r2SCAN gives LiTl<sub>3</sub>Mo<sub>2</sub>O<sub>8</sub> (lithium thallium molybdenum oxide) in P6<sub>3</sub>mc a depth of the self-trapped hole's level of 2.20 eV and a hole self-trapping energy of 0.761 eV.
r2SCAN predicts that face-centered cubic Li (nonmagnetic calculation) has a volume of 21.0 Å³ per atom. Experiment gives Li (Fm-3m) a volume of 21.35 Å³/atom (diffraction).